Computed values

Calculations on HgBa2S5 [No. 62] (at the r2SCAN+rVV10 geometry) with HSE06 with spin-orbit coupling yield a theoretical electronic band gap of 2.66 eV.
With optB86b-vdW, we obtain for Sn2ZnNa2S6 [No. 43] a theoretical electronic band gap of 1.65 eV. Measurements on it find a band gap of 2.71 eV (orthorhombic).
With HISS, we obtain for Sn2SrSe4 [No. 43] (at the r2SCAN+rVV10 geometry) (remark: it relaxed far from the starting structure) a theoretical electronic band gap of 2.12 eV.
With HSE06, we obtain for Ni3V2O8 [Cmce] a theoretical electronic band gap of 4.04 eV. In experiments on it, the band gap is 2.29 eV (Kagome staircase, single crystal, 300 K, optical absorption).